{"compound": "Pt6NiRu", "space_group": "No. 139", "method": "LDA", "remark": "doubtful: it includes the strain energy of another functional's geometry", "formation energy [eV/atom]": 0.03}
{"compound": "BaSr2MgSb2O", "space_group": "I4mm", "method": "PBEsol", "volume [Å³/atom]": 29.1}
{"compound": "Zn2CuRu", "space_group": "No. 123", "method": "PBEsol", "density of states within about 0.2 eV of the Fermi level [states/eV per atom]": 0.394, "mean Fermi velocity [10⁵ m/s]": 4.546}
{"compound": "In2Pd3", "space_group": "No. 164", "method": "MS0", "volume [Å³/atom]": 18.5}
{"compound": "AuSi4Sb2", "space_group": "No. 12", "system": "+2% (001) biaxial strain", "method": "r2SCAN", "density of states within about 0.2 eV of the Fermi level [states/eV per atom]": 0.345, "energy relative to the unstrained cell [meV/atom]": 7.881, "mean in-plane stress, positive in tension [GPa]": 2.745}
{"compound": "C20F18N4", "space_group": "P-1", "method": "BEEF-vdW", "remark": "doubtful", "electron effective mass [m_e]": 6.66}
{"compound": "Mg4Pd2GaAl", "space_group": "P-6m2", "method": "r2SCAN", "remark": "doubtful: the k-mesh, or the interpolation on it, may be too coarse", "density of states within about 0.4 eV of the Fermi level [states/eV per atom]": 0.272}
{"compound": "HfGa2CdO6", "space_group": "No. 187", "method": "HSE06", "density of states within about 0.2 eV of the Fermi level [states/eV per atom]": 0.075}
{"compound": "BaSe2Mo2O11", "space_group": "Cmc21", "system": "+0.75% biaxial strain in the (010) plane", "method": "PET-MAD-S 1.6 (machine-learned potential)", "energy relative to the unstrained cell [meV/atom]": 0.562, "mean in-plane stress, positive in tension [GPa]": 0.789}
{"compound": "ZnCd6S2Se5", "space_group": "No. 160", "method": "PBEsol", "formation energy [eV/atom]": -0.58}
{"compound": "Ru3Ti3GeSi2", "space_group": "No. 189", "method": "PBEsol", "elastic constant C33 [GPa]": 253.4, "elastic constant C44 [GPa]": 106.0, "Poisson's ratio (Hill average)": 0.313, "longitudinal speed of sound in a polycrystal [km/s]": 6.677, "transverse speed of sound in a polycrystal [km/s]": 3.484, "elastic Debye temperature [K]": 478.1}
{"compound": "alpha-O", "space_group": "C2/m", "system": "at 1.5 GPa", "method": "LDA", "theoretical band gap [eV]": 0.97}
{"compound": "C4H8N3O4P", "space_group": "P1", "system": "at 1.5 GPa", "method": "HSE06+D3", "theoretical smallest direct gap [eV]": 4.573}
{"compound": "In2CdSiO6", "space_group": "No. 146", "system": "+1.5% [0001] uniaxial strain", "method": "PBEsol", "electron effective mass [m_e]": 0.19}
{"compound": "AgCrTe4", "space_group": "No. 10", "method": "PBEsol", "density of states within about 0.4 eV of the Fermi level [states/eV per atom]": 0.445, "largest spin moment on one atom [μB]": 2.766}
{"compound": "InCoMn2N", "space_group": "No. 123", "system": "-1% (001) biaxial strain", "method": "PBEsol", "volume [Å³/atom]": 11.1}
{"compound": "Ni4Pt4Ta", "space_group": "No. 139", "method": "PBEsol", "density of states within about 0.2 eV of the Fermi level [states/eV per atom]": 1.137, "spin polarisation near the Fermi level [%]": -28.31, "largest spin moment on one atom [μB]": 0.245}
{"compound": "MoLa2O6", "space_group": "No. 68", "method": "HSE06", "theoretical band gap [eV]": 3.94, "measured": "MoLa2O6 (I-42m): band gap = 3.65 eV (powder, absorption edge from reflection spectrum)"}
{"compound": "Pt3FeY2Si4", "space_group": "No. 115", "method": "PBEsol", "remark": "without LO-TO splitting", "highest zone-center phonon [cm-1]": 425}
{"compound": "Mg2Sc6O", "space_group": "Fm-3m", "system": "-2.4% biaxial strain in the (001) plane", "method": "BEEF-vdW", "density of states within about 0.2 eV of the Fermi level [states/eV per atom]": 1.118, "energy relative to the unstrained cell [meV/atom]": 8.553, "mean in-plane stress, positive in tension [GPa]": -2.784}
{"compound": "Ag2ZnSiS4", "space_group": "Pc", "method": "HSE06", "theoretical smallest direct gap [eV]": 3.083, "hole mass (harmonic mean over directions) [m_e]": 0.863, "measured": "optical gap = 3.28 eV"}
{"compound": "CdCaOS", "space_group": "No. 186", "method": "HSE06", "theoretical band gap [eV]": 2.90}
{"compound": "PdSr2RaO5", "space_group": "No. 71", "method": "PET-MAD-S 1.6 (machine-learned potential)", "bulk modulus [GPa]": 97}
{"compound": "Al3Pt5", "space_group": "No. 55", "method": "HSE06", "theoretical band gap [eV]": 0.00}
{"compound": "Pt4Ir", "space_group": "No. 71", "method": "TASK", "theoretical band gap [eV]": 0.00}
{"compound": "SnRh2Np2", "space_group": "No. 127", "method": "PBEsol", "density of states within about 0.2 eV of the Fermi level [states/eV per atom]": 2.686, "spin polarisation near the Fermi level [%]": 78.13, "largest spin moment on one atom [μB]": 3.314}
{"compound": "Co3Ir", "space_group": "No. 44", "system": "-1.6% (001) biaxial strain", "method": "PBEsol", "lattice constant a [Å]": 2.531, "lattice constant b [Å]": 8.009, "lattice constant c [Å]": 4.438, "density [g/cm³]": 13.62, "mean distance to the nearest neighbour [Å]": 2.470, "shortest distance from Co to its first shell of neighbours [Å]": 2.467}
{"compound": "CuBaPS4", "space_group": "No. 82", "system": "+4.5% (001) biaxial strain", "method": "PBEsol", "volume [Å³/atom]": 25.4}
{"compound": "In2Ge3S3Te3", "space_group": "No. 160", "method": "MS1", "density of states within about 0.4 eV of the Fermi level [states/eV per atom]": 0.216}
{"compound": "Pt2Hf2S3Se5", "space_group": "No. 156", "method": "r2SCAN+D3(BJ)", "hole mass (harmonic mean over directions) [m_e]": 1.470}
{"compound": "MgPbS2", "space_group": "No. 156", "system": "2 GPa", "method": "GLLB-SC", "electron effective mass [m_e]": 0.58}
{"compound": "InSb", "space_group": "No. 187", "method": "PBEsol", "remark": "doubtful: the cell is unstable against strain in DFT", "elastic constant C11 [GPa]": 50.10, "elastic constant C12 [GPa]": 74.39, "elastic constant C13 [GPa]": 31.95, "elastic constant C33 [GPa]": 98.23, "elastic constant C44 [GPa]": 13.09}